Crystal; Symmetry; System; Theory; Remark; Result; experiment
Li5TiNAs2; P4/mmm; -; r2SCAN; doubtful: it includes the strain energy of another functional's geometry; formation enthalpy -0.8 eV/atom; -
Mg2STe; P3m1; -; r2SCAN; -; wavenumber of the lowest-lying optical phonon at the Brillouin zone centre (negative if imaginary) 67.60 cm-1; -
BaLaBiCl8; C2; -; PBEsol; -; computed E_g (direct) 3.134 eV; -
ordered CsSn0.5Ge0.5Br3; P4/m; (100) plane strained biaxially by +0.8%; PBEsol; -; "strain energy E_s 0.510 meV per atom; ⟨σ_∥⟩ (tension positive) 0.309 GPa"; -
PtPd2RuSi4; Pm; -; PBE; -; computed band gap 0.0 eV; -
titanium orthosilicate; F-43m; at p = 1.5 GPa; SCAN; -; computed E_g (direct) 4.990 eV; -
In3AlN2P2; Cmm2; -; PBE; doubtful; electronic DOS in a window of about ±0.2 eV centered on the Fermi energy 0.068 states/eV per atom; -
B1 chromium mononitride; -; -; PBE; not the ground state; "electronic DOS in a window of about ±0.2 eV centered on the Fermi energy 1.154 states/eV per atom; mean Fermi velocity ⟨v_F⟩ 2.142 10⁵ m/s; degree of spin polarisation around E_F 73.07 %; Hill-averaged shear modulus G_H 100.9 GPa; Hill-averaged Young's modulus 259.3 GPa; elastic stiffness constant C11 363.3 GPa"; "Young's modulus = 400 GPa (298 K); CrN (Fm-3m): C11 = 540 GPa (film, X-ray diffraction strain analysis of a polycrystalline coating)"
AuIn3; I4/mmm; -; PBEsol; -; "electronic DOS in a window of about ±0.2 eV centered on the Fermi energy 0.455 states/eV per atom; mean Fermi velocity ⟨v_F⟩ 12.64 10⁵ m/s"; -
ordered Mg0.5Zn0.5O; P3m1; (0001) plane strained biaxially by +1.5%; PBE; -; "wavenumber of the lowest-lying optical phonon at the Brillouin zone centre (negative if imaginary) 134.9 cm-1; average ε_∞ 3.809"; -
BaMgMnSn2; P4/nmm; -; PBE; -; largest on-site spin moment 3.770 μ_B; -
CdGeO2Br2; Pmm2; -; PBE+D3(BJ); -; "theoretical density 5.459 g/cm3; avg. NN distance r_NN 2.198 Å; cell parameter a 3.430 Å; length of lattice vector b 3.698 Å; c lattice constant 9.037 Å; ⟨d_NN⟩ (Br site, 2-fold coordination) 2.588 Å"; -